DFT results

1. rhombohedral CrSiS3 [R-3, no. 148], temperature: 300, mass of: Si, mass: 72.6: Boltzmann equation in r²SCAN+rVV10, with Si's mass set to 72.6 (remark: without scattering by spins) mean lattice thermal conductivity at 300 K by the Boltzmann equation in r2SCAN, with one element's mass changed 25.14 W/(m K), lattice thermal conductivity in its best direction at 300 K by the Boltzmann equation in r2SCAN, with one element's mass changed 36.33 W/(m K), lattice thermal conductivity in its worst direction at 300 K by the Boltzmann equation in r2SCAN, with one element's mass changed 2.78 W/(m K), ratio of the best direction's lattice thermal conductivity to the worst's at 300 K by the Boltzmann equation in r2SCAN, with one element's mass changed 13.08, mean lattice thermal conductivity with one isotope of each element at 300 K by the Boltzmann equation in r2SCAN, with one element's mass changed 25.66 W/(m K), lattice thermal conductivity along a at 300 K by the Boltzmann equation in r2SCAN, with one element's mass changed 36.33 W/(m K)
2. NbP [I41md]: HSE06 calculated band gap 0.00 eV; vs measured: band gap 0 eV (non-centrosymmetric tetragonal, metallic, no gap)
3. orthorhombic Th6PtC4 [Cmcm, no. 63]: r²SCAN+rVV10 free path beyond which half of the heat is carried at 300 K by the Boltzmann equation in r2SCAN 19.9 nm, share of the heat-carrying phonons' scattering that is by four-phonon collisions at 300 K by the Boltzmann equation in r2SCAN 6.6 %, rise in the lattice thermal conductivity in r2SCAN with dispersion forces at 300 K with one isotope of each element 0.07 %
4. tetragonal ordered Mg0.75Hg0.25Te [I-42m, no. 121]: an independent-particle absorption spectrum (r²SCAN, shifted to G0W0's gap) calculated height of the onset of absorption above the band gap 0.02 eV, birefringence at 589 nm 0.020, refractive index at 589 nm 2.57
5. monoclinic Li2Cd2O3 [C2/m, no. 12]: HSE06 calculated least direct gap 1.82 eV
6. orthorhombic ordered TiGe0.5Si1.5 [C2221, no. 20]: r2SCAN shear modulus 114 GPa, Young's modulus 269 GPa
7. cubic Co2ZnSi [Fm-3m, no. 225]: r²SCAN, from the optical spectrum plasma energy of the free electrons 4.72 eV
8. NaInSn2 [P212121]: Boltzmann equation in r²SCAN+rVV10 share of the lattice thermal conductivity that is tunnelling between modes at 300 K by the Boltzmann equation in r2SCAN 15.00 %, ratio of the best direction's lattice thermal conductivity to the worst's at 300 K by the Boltzmann equation in r2SCAN 1.38, lattice thermal conductivity in its worst direction at 300 K by the Boltzmann equation in r2SCAN 0.78 W/(m K), mean width of the phonons, as a share of their frequency, at 300 K by the Boltzmann equation in r2SCAN 3.90 %, mean lattice thermal conductivity at 300 K by the Boltzmann equation in r2SCAN 0.89 W/(m K)
9. ScHf [P-3m1], no spin: r2SCAN formation energy 0.03 eV/atom
10. trigonal ordered Ga0.5Al0.5N [P3m1, no. 156]: TASK calculated excess of the least direct gap over the band gap in TASK 0.00 eV
11. rhombohedral Pt2AgCd4 [R-3m, no. 166]: r²SCAN, from the Fermi surface mean plasma frequency 6.48 eV
12. rhombohedral Li4CrCl6F [R3m, no. 160], temperature: 300: r²SCAN+U (remark: without scattering by spins) lattice thermal conductivity in its best direction at 300 K by the Boltzmann equation in r2SCAN+U 2.84 W/(m K), mean lattice thermal conductivity with one isotope of each element at 300 K by the Boltzmann equation in r2SCAN+U 2.09 W/(m K), lattice thermal conductivity along a at 300 K by the Boltzmann equation in r2SCAN+U 1.70 W/(m K), lattice thermal conductivity along b at 300 K by the Boltzmann equation in r2SCAN+U 1.70 W/(m K), lattice thermal conductivity along c at 300 K by the Boltzmann equation in r2SCAN+U 2.84 W/(m K)
13. orthorhombic CaB2C6 [Fmm2, no. 42]: r2SCAN density 2.17 g/cm³, energy above competing phases 42 meV/atom, cohesive energy 6.89 eV/atom
14. Sr2Zr7O16 [R-3]: PBE0 net magnetic moment 0.00 μB/atom
15. trigonal Pb2Pr4I3 [P-3m1, no. 164]: anisotropic Eliashberg theory in r²SCAN superconducting temperature by anisotropic Eliashberg theory in r2SCAN 0.0 K
16. tetragonal Cr5SiB2 [I4/mcm, no. 140]: G0W0 from r²SCAN lifetime of electrons at 2 eV by G0W0 3.8 fs, inelastic mean free path of electrons at 2 eV by G0W0 0.5 nm, inelastic mean free path of electrons at 5 eV by G0W0 0.2 nm, lifetime of holes at 2 eV by G0W0 5.7 fs, inelastic mean free path of holes at 2 eV by G0W0 0.6 nm